First-principles data

TiHfCN (P4/mmm) was studied in PET-OMAD-S (machine-learned potential), where its shear modulus (Hill average) equals 176.2 GPa, its Young's modulus (Hill average) equals 429.1 GPa, its elastic constant C11 equals 500.4 GPa, its elastic constant C12 equals 188.7 GPa, its elastic constant C13 equals 94.58 GPa and its elastic constant C33 equals 527.8 GPa.
PtRbCsCl3Br3 (R3m) was studied in DFT (r2SCAN), where its shear modulus (Hill average) equals 7.39 GPa, its Young's modulus (Hill average) equals 18.57 GPa, its elastic constant C11 equals 23.85 GPa, its elastic constant C12 equals 8.05 GPa and its elastic constant C13 equals 6.59 GPa.
Within DFT (PBEsol), CsGeI2Br (P4/mmm) is found to have a shear modulus (Hill average) of 13.22 GPa, a Young's modulus (Hill average) of 33.33 GPa, an elastic constant C11 of 52.97 GPa, an elastic constant C12 of 5.60 GPa and an elastic constant C13 of 9.65 GPa.
ordered In0.5Ga0.5Te (P-6m2) was studied in PBE+D3(BJ), where its shear modulus (Hill average) equals 14.80 GPa, its Young's modulus (Hill average) equals 36.95 GPa, its elastic constant C11 equals 59.58 GPa, its elastic constant C12 equals 17.29 GPa, its elastic constant C13 equals 10.16 GPa and its elastic constant C33 equals 35.11 GPa.
MgS (F-43m) was studied in DFT (PBE), where its shear modulus (Hill average) equals 19.77 GPa, its Young's modulus (Hill average) equals 53.04 GPa, its elastic constant C11 equals 70.02 GPa, its elastic constant C12 equals 48.41 GPa and its elastic constant C44 equals 29.62 GPa.
Co3FeSi4 (R3) was studied in SevenNet-l3i5 (machine-learned potential), where its shear modulus (Hill average) equals 76.05 GPa, its Young's modulus (Hill average) equals 203.0 GPa, its elastic constant C11 equals 308.7 GPa, its elastic constant C12 equals 154.0 GPa, its elastic constant C13 equals 143.7 GPa and its elastic constant C33 equals 343.2 GPa.
Rb2PdC2 (P-3m1) was studied in PET-OMAD-S (machine-learned potential), where its shear modulus (Hill average) equals 14.29 GPa, its Young's modulus (Hill average) equals 37.64 GPa, its elastic constant C11 equals 34.98 GPa, its elastic constant C12 equals 17.73 GPa, its elastic constant C13 equals 10.49 GPa and its elastic constant C33 equals 240.5 GPa.
Within DFT (PBEsol), ordered Mg0.75Cd0.25O (Pm-3m) is found to have a shear modulus (Hill average) of 88.88 GPa, a Young's modulus (Hill average) of 223.4 GPa, an elastic constant C11 of 254.9 GPa, an elastic constant C12 of 102.4 GPa and an elastic constant C44 of 98.44 GPa.
ordered Ti2In0.5Al0.5N (P-6m2) was studied in PET-OMAD-S (machine-learned potential), where its shear modulus (Hill average) equals 92.82 GPa, its Young's modulus (Hill average) equals 228.6 GPa, its elastic constant C11 equals 260.1 GPa, its elastic constant C12 equals 78.09 GPa, its elastic constant C13 equals 84.68 GPa and its elastic constant C33 equals 261.5 GPa.
Sc3InO6 (R3) was studied in SevenNet-l3i5+D3(BJ) (machine-learned potential), where its shear modulus (Hill average) equals 71.12 GPa, its Young's modulus (Hill average) equals 187.6 GPa, its elastic constant C11 equals 289.0 GPa, its elastic constant C12 equals 150.2 GPa, its elastic constant C13 equals 117.6 GPa and its elastic constant C33 equals 226.0 GPa.
Within DFT (PBE), CdO (F-43m) is found to have a shear modulus (Hill average) of 18.40 GPa, a Young's modulus (Hill average) of 51.81 GPa, an elastic constant C11 of 104.5 GPa, an elastic constant C12 of 88.13 GPa, an elastic constant C44 of 31.42 GPa and a Poisson's ratio (Hill average) of 0.408.
Hf3S5Se (P3m1) was studied in PET-OMat-S+D3(BJ) (machine-learned potential), where its shear modulus (Hill average) equals 28.91 GPa, its Young's modulus (Hill average) equals 70.52 GPa, its elastic constant C11 equals 136.0 GPa, its elastic constant C12 equals 29.31 GPa, its elastic constant C13 equals 11.18 GPa and its elastic constant C33 equals 50.43 GPa.
ordered Cs0.5K0.5Cl (R-3m) (pressure: 2 GPa) was studied in DFT (PBE), where its shear modulus (Hill average) equals 8.92 GPa, its Young's modulus (Hill average) equals 23.67 GPa, its elastic constant C11 equals 33.68 GPa, its elastic constant C12 equals 13.91 GPa and its elastic constant C13 equals 20.09 GPa.
Within PET-OMat-S (machine-learned potential), ordered Sn0.25Ge0.375Si0.375 (Cm) is found to have a shear modulus (Hill average) of 36.05 GPa, a Young's modulus (Hill average) of 89.22 GPa, a Poisson's ratio (Hill average) of 0.238, a Vickers hardness (empirical estimate) of 5.443 GPa, a longitudinal speed of sound in a polycrystal of 4.857 km/s and a transverse speed of sound in a polycrystal of 2.849 km/s.
Co2PdPtSi4 (Pm) was studied in MACE-MPA-0 (machine-learned potential), where its shear modulus (Hill average) equals 78.94 GPa and its Young's modulus (Hill average) equals 206.9 GPa.
Within PET-OMat-S (machine-learned potential), In3P2Sb (P3m1) is found to have a shear modulus (Hill average) of 24.04 GPa, a Young's modulus (Hill average) of 61.59 GPa, an elastic constant C11 of 79.91 GPa, an elastic constant C12 of 29.79 GPa, an elastic constant C13 of 27.37 GPa and an elastic constant C33 of 93.54 GPa.
Within DFT (PBEsol), B1 aluminum nitride is found to have a shear modulus (Hill average) of 228.4 GPa, a Young's modulus (Hill average) of 531.6 GPa, an energy relative to the wurtzite structure of 103.6 meV/atom, a Poisson's ratio (Hill average) of 0.164 and a longitudinal speed of sound in a polycrystal of 11.75 km/s. Experimentally, AlN (P63mc) has a shear modulus of 137 GPa (ceramic, 298 K), a Young's modulus of 345 GPa (298 K), a Poisson's ratio of 0.237 (ceramic) and a longitudinal speed of sound of 10400 m/s (single crystal, thickness extensional mode).
Within DFT (PBE), wurtzite zinc oxide (P63mc) is found to have a shear modulus (Hill average) of 40.22 GPa, a Young's modulus (Hill average) of 109.2 GPa, an elastic constant C11 of 184.5 GPa, an elastic constant C12 of 106.0 GPa and an elastic constant C13 of 91.67 GPa. Measurements on ZnO (P63mc) find a shear modulus of 44.3 GPa, a Young's modulus of 122 GPa (single crystal), a C11 of 209.7 GPa (single crystal, 300 K), a C12 of 121.1 GPa (zincite, single crystal, 298 K) and a C13 of 105 GPa (wurtzite).
Mg2CdZn3O6 (Cm) was studied in MACE-MPA-0 (machine-learned potential), where its shear modulus (Hill average) equals 36.29 GPa and its Young's modulus (Hill average) equals 98.14 GPa.
AlCuCo (P3m1) was studied in PET-OMat-S (machine-learned potential), where its shear modulus (Hill average) equals 52.68 GPa, its Young's modulus (Hill average) equals 139.5 GPa, its elastic constant C11 equals 209.3 GPa, its elastic constant C12 equals 99.06 GPa, its elastic constant C13 equals 78.68 GPa and its elastic constant C33 equals 261.0 GPa.
Within RPBE, BiMgK (P4/nmm) is found to have a shear modulus (Hill average) of 11.48 GPa, a Young's modulus (Hill average) of 28.16 GPa, an elastic constant C11 of 42.14 GPa, an elastic constant C12 of 5.76 GPa and an elastic constant C13 of 9.31 GPa.
Within PET-OMAD-S (machine-learned potential), Ga2InAs3 (P3m1) is found to have a shear modulus (Hill average) of 30.52 GPa, a Young's modulus (Hill average) of 78.11 GPa, an elastic constant C11 of 104.5 GPa, an elastic constant C12 of 38.01 GPa, an elastic constant C13 of 32.02 GPa and an elastic constant C33 of 119.3 GPa.
Within MACE-MPA-0 (machine-learned potential), ordered Ta0.6Nb0.4C (Cm) is found to have a shear modulus (Hill average) of 86.79 GPa, a Young's modulus (Hill average) of 238.2 GPa, a Poisson's ratio (Hill average) of 0.373, a longitudinal speed of sound in a polycrystal of 6.184 km/s, a transverse speed of sound in a polycrystal of 2.787 km/s and an elastic Debye temperature of 411.9 K.
AlZrHfN3 (P3m1) was studied in PET-OMat-S (machine-learned potential), where its shear modulus (Hill average) equals 141.5 GPa, its Young's modulus (Hill average) equals 355.1 GPa, its elastic constant C11 equals 427.8 GPa, its elastic constant C12 equals 172.3 GPa, its elastic constant C13 equals 124.0 GPa and its elastic constant C33 equals 473.2 GPa.
PbCdSSe (R3m) was studied in MACE-MPA-0 (machine-learned potential), where its shear modulus (Hill average) equals 18.08 GPa, its Young's modulus (Hill average) equals 48.35 GPa, its elastic constant C11 equals 73.71 GPa, its elastic constant C12 equals 40.82 GPa, its elastic constant C13 equals 35.82 GPa and its elastic constant C33 equals 73.06 GPa.
YGe2NbO8 (I-4) was studied in DFT (PBE), where its shear modulus (Hill average) equals 67.94 GPa, its Young's modulus (Hill average) equals 181.0 GPa, its elastic constant C11 equals 337.8 GPa, its elastic constant C12 equals 152.5 GPa and its elastic constant C13 equals 112.1 GPa.
ordered ScTa0.5Nb0.5O4 (P2) was studied in MACE-MPA-0 (machine-learned potential), where its shear modulus (Hill average) equals 65.41 GPa and its Young's modulus (Hill average) equals 173.0 GPa.
Ag2Au3Pd2Si3 (P2/m) was studied in PET-OMat-S (machine-learned potential), where its shear modulus (Hill average) equals 22.57 GPa and its Young's modulus (Hill average) equals 63.51 GPa.
Within PET-OMat-S (machine-learned potential), Ga4TiBa (P6/mmm) is found to have a shear modulus (Hill average) of 26.07 GPa, a Young's modulus (Hill average) of 67.18 GPa, an elastic constant C11 of 82.27 GPa, an elastic constant C12 of 35.28 GPa, an elastic constant C13 of 42.55 GPa and an elastic constant C33 of 71.49 GPa.
Within PET-MAD-S 1.6 (machine-learned potential), ordered Cu2Sb0.5As0.5 (P4mm) is found to have a shear modulus (Hill average) of 19.53 GPa, a Young's modulus (Hill average) of 55.17 GPa, an elastic constant C11 of 142.4 GPa, an elastic constant C12 of 71.52 GPa, an elastic constant C13 of 88.35 GPa and an elastic constant C33 of 176.0 GPa.
Within SevenNet-l3i5 (machine-learned potential), Ni2Pd (P-3m1) is found to have a shear modulus (Hill average) of 64.22 GPa, a Young's modulus (Hill average) of 171.6 GPa, an elastic constant C11 of 275.7 GPa, an elastic constant C12 of 124.5 GPa, an elastic constant C13 of 109.8 GPa and an elastic constant C33 of 328.7 GPa.
zinc-blende gallium antimonide (F-43m) was studied in DFT (PBE), where its shear modulus (Hill average) equals 29.02 GPa, its Young's modulus (Hill average) equals 71.85 GPa, its elastic constant C11 equals 73.45 GPa, its elastic constant C12 equals 31.82 GPa, its elastic constant C44 equals 36.26 GPa and its Poisson's ratio (Hill average) equals 0.238. As measured, it has a shear modulus of 34.2 GPa (isotropic average of measured elastic constants), a Young's modulus of 76 GPa (sphalerite), a C11 of 88.5 GPa (ZnS type, single crystal, adiabatic), a C12 of 41.2 GPa (302 K, ultrasonic pulse-echo), a C44 of 43.22 GPa (zinc blende, single crystal, 296 K, ultrasound) and a Poisson's ratio of 0.31 (zincblende).